First-principles data

formula  space group  system  theory  remark  calculated smallest direct gap [eV]  expt.
MoSeTe  #186  biaxially strained by +1% in the (0001) plane, cell otherwise fixed  DFT-PBE  -  1.214  -
PZT 50/50  #25  biaxially strained by +1% in the (001) plane, cell otherwise fixed  DFT-PBEsol  -  2.316  -
aluminium phosphate  #82  biaxial ε∥ = -0.75%, (001) plane  HSE06@PBE  -  7.707  -
Zn₂Cd₄SeTe₅  #25  biaxial ε∥ = +0.8%, (010) plane  DFT (LDA)  -  0.451  -
titanium oxydifluoride  #123  at p = 3 GPa  DFT-PBEsol  -  2.032  -
SnSiO₄  #4  biaxial ε∥ = -0.5%, (010) plane  DFT-PBEsol  -  2.576  -
KScTi₂O₆  #225  -  GW (G0W0 from PBE)  -  2.384  -
rutile stannic oxide  #136  -1.5% strain applied along the [100] axis  DFT-HSE06  -  2.875  unstrained SnO2 (P42/mnm): band gap 3.5 eV (approximate)
Ga₃AlP₄  #115  -  DFT-PBE  -  1.623  -
cubic germanium monotelluride  #225  -  PBE0  -  0.840  -
Na2CdSiO4  C2221  -  HSE06@PBE  -  4.203  -
LaBiAl2O6  P4/nbm  -  DFT-PBEsol  -  3.179  -
GaInP2  P3m1  -  HSE03  -  1.308  Ga0.5In0.5P (alloy, F-43m): band gap 1.85 eV (direct)
HfSnS₃O  #8  -  HSE06@PBE  -  1.424  -
tin(IV) sulfide  #227  -  HSE06@PBE  -  2.104  SnS2 (CdI2 type, P-3m1): smallest direct gap 2.88 eV (single crystal, forbidden direct transitions, optical absorption)
Ga₂AlAs₃  #119  -  HSE06@PBE  -  1.631  -
K2Sn2AsSb  P3m1  +2% uniaxial strain along [1-100]  DFT-HSE06  doubtful: the step to a band edge, which was taken from another method's bands, may not hold here  0.545  -
vacancy-ordered double perovskite cesium chloroplatinate  -  biaxial ε∥ = +0.75%, (001) plane  HSE06@PBE  -  3.412  unstrained Cs2PtCl6 (Fm-3m): optical gap 2.16 eV (powder)
GaAlN₂  #156  biaxial ε∥ = -3%, (0001) plane  DFT-PBEsol  -  2.914  -
Ga₄P₂AsSb  #82  biaxial ε∥ = -0.8%, (110) plane  HSE06@PBE  -  1.437  -
Ge₂SeS  #26  -  HSE06@PBE  -  1.719  Ge2SeS (alloy, Pnma): smallest direct gap 1.38 eV (polarised absorption and photoreflectance)
Sc₂BiAlO₆  #146  -  r²SCANh  -  3.647  -
InB2AlP4  Amm2  +2% uniaxial strain along [001]  HSE06@PBE  -  1.182  -
YLuTa₂O₈  #3  biaxially strained by +3% in the (001) plane, cell otherwise fixed  DFT-PBE  -  4.319  -